{"formula": "Sc2S2Se", "sg": "Immm", "xc": "HSE06", "theoretical smallest valence-to-conduction band gap at the same k-point [eV]": 2.576}
{"formula": "PbSH2", "sg": "Cm", "xc": "r2SCANh", "theoretical smallest valence-to-conduction band gap at the same k-point [eV]": 3.114}
{"formula": "InNH2", "sg": "R3m", "xc": "rev-vdW-DF2", "theoretical smallest valence-to-conduction band gap at the same k-point [eV]": 1.839}
{"formula": "TlHgInCl6", "sg": "P312", "xc": "HSE06", "theoretical smallest valence-to-conduction band gap at the same k-point [eV]": 4.101}
{"formula": "Ga2AlTe3", "sg": "C2/m", "case": "+1.2% uniaxial strain parallel to [010]", "xc": "HSE06+D3(BJ)", "theoretical smallest valence-to-conduction band gap at the same k-point [eV]": 1.858}
{"formula": "CaBi2S4", "sg": "R-3m", "xc": "r2SCAN+D3(BJ)", "theoretical smallest valence-to-conduction band gap at the same k-point [eV]": 1.551}
{"formula": "NaLiBe2Sb2", "sg": "P-3m1", "case": "+2.4% uniaxial strain along [11-20]", "xc": "WC", "theoretical smallest valence-to-conduction band gap at the same k-point [eV]": 1.224}
{"formula": "Mg3Hg3Se5Te", "sg": "P3m1", "xc": "LAK", "remark": "doubtful: the gap is so narrow that the bands may be crossed or inverted", "theoretical smallest valence-to-conduction band gap at the same k-point [eV]": 0.028}
{"formula": "ordered CaCuSb0.5As0.5", "sg": "P-6m2", "xc": "HSE06", "remark": "doubtful", "theoretical smallest valence-to-conduction band gap at the same k-point [eV]": 0.570}
{"formula": "LaTiBiO6", "sg": "P312", "xc": "DD-r2SCANH+SOC", "theoretical smallest valence-to-conduction band gap at the same k-point [eV]": 4.212}
{"formula": "RbBaSrO6I", "sg": "R3", "xc": "LDA", "theoretical smallest valence-to-conduction band gap at the same k-point [eV]": 2.175}
{"formula": "RbLaIn2Cl6", "sg": "R3", "case": "under biaxial strain of +1.6% in the (10-10) plane, other dimensions fixed", "xc": "r2SCAN", "theoretical smallest valence-to-conduction band gap at the same k-point [eV]": 3.766}
{"formula": "MgPb3Sn2Se6", "sg": "P3m1", "xc": "HSE06", "theoretical smallest valence-to-conduction band gap at the same k-point [eV]": 0.391}
{"formula": "Pb3CdS2Se2", "sg": "R3m", "case": "-4.5% uniaxial strain parallel to [11-20]", "xc": "MS2", "theoretical smallest valence-to-conduction band gap at the same k-point [eV]": 0.955}
{"formula": "PdSeO4", "sg": "C2/c", "case": "+3.6% uniaxial strain along [100]", "xc": "DD-RSH-CAM", "theoretical smallest valence-to-conduction band gap at the same k-point [eV]": 5.633}
{"formula": "Cd3STe2", "sg": "Imm2", "xc": "GW (G₀W₀@HSE06)", "theoretical smallest valence-to-conduction band gap at the same k-point [eV]": 1.722}
{"formula": "ordered Sc0.75Al0.25N", "sg": "Cmmm", "case": "under biaxial strain of -1.5% in the (001) plane, other dimensions fixed", "xc": "LDA (VWN)", "remark": "doubtful: the gap is so narrow that the bands may be crossed or inverted", "theoretical smallest valence-to-conduction band gap at the same k-point [eV]": 0.053}
{"formula": "RuAsTe", "sg": "P2_1/c", "case": "under +5.4% shear between [100] and [010]", "xc": "GLLB-SC", "theoretical smallest valence-to-conduction band gap at the same k-point [eV]": 1.383}
{"formula": "B3 MgSe", "case": "external pressure of 0.5 GPa", "xc": "r2SCANh", "theoretical smallest valence-to-conduction band gap at the same k-point [eV]": 3.927, "experimental value": "MgSe (zinc blende, F-43m) at ambient pressure: band gap = 4.05 eV (300 K)"}
{"formula": "ZrTiSnS6", "sg": "P3m1", "case": "-2% uniaxial strain parallel to [11-20]", "xc": "HSE06+D3(BJ)", "theoretical smallest valence-to-conduction band gap at the same k-point [eV]": 1.192, "energy difference ΔE with respect to the unstrained lattice [meV/atom]": 3.872, "uniaxial stress (tension positive) [GPa]": -3.080}
{"formula": "ordered Cd0.5Zn0.5SiAs2", "sg": "I-4", "xc": "TPSS", "theoretical smallest valence-to-conduction band gap at the same k-point [eV]": 1.007}
{"formula": "ordered GeS0.25Se0.25Te0.5", "sg": "Pm", "xc": "DD-RSH-CAM", "theoretical smallest valence-to-conduction band gap at the same k-point [eV]": 1.062}
{"formula": "MgCdZn2S4", "sg": "Amm2", "xc": "GW (G₀W₀@r2SCAN)", "theoretical smallest valence-to-conduction band gap at the same k-point [eV]": 3.277}
{"formula": "KNaZn2Sb2", "sg": "P-3m1", "xc": "HSE06", "theoretical smallest valence-to-conduction band gap at the same k-point [eV]": 1.454, "directionally averaged hole effective mass (harmonic mean) [m_0]": 0.157}
{"formula": "Si3GeSn2", "sg": "I-4m2", "case": "+1% biaxial strain parallel to (001)", "xc": "HLE17", "theoretical smallest valence-to-conduction band gap at the same k-point [eV]": 0.363}
{"formula": "ordered In0.4Ga0.4Al0.2As", "sg": "R3m", "case": "cell parameters taken from In2Ga2AlP5", "xc": "GW (G₀W₀@HSE06)", "theoretical smallest valence-to-conduction band gap at the same k-point [eV]": 1.651}
{"formula": "InAlBP3", "sg": "Cm", "case": "+2.4% uniaxial strain along [010]", "xc": "DD-PBE0", "theoretical smallest valence-to-conduction band gap at the same k-point [eV]": 1.237}
{"formula": "CsLiZnO2", "sg": "P3m1", "xc": "DD-r2SCANH", "theoretical smallest valence-to-conduction band gap at the same k-point [eV]": 4.387}
{"formula": "ScAl2N3", "sg": "Cmc21", "xc": "r2SCAN", "theoretical smallest valence-to-conduction band gap at the same k-point [eV]": 3.409}
{"formula": "BaSnO3", "sg": "Cmcm", "xc": "RS-DDH", "theoretical smallest valence-to-conduction band gap at the same k-point [eV]": 4.309, "experimental value": "BaSnO3 (cubic perovskite, Pm-3m): smallest direct gap = 3.57 eV (single crystal, 300 K, STEM-EELS)"}
{"formula": "HfW2O8", "sg": "P-3m1", "case": "+1.6% biaxial strain parallel to (0001)", "xc": "LDA+SOC", "theoretical smallest valence-to-conduction band gap at the same k-point [eV]": 3.520}
{"formula": "Na3HF2", "sg": "Immm", "case": "-1.6% uniaxial strain along [001]", "xc": "r2SCAN", "theoretical smallest valence-to-conduction band gap at the same k-point [eV]": 6.131}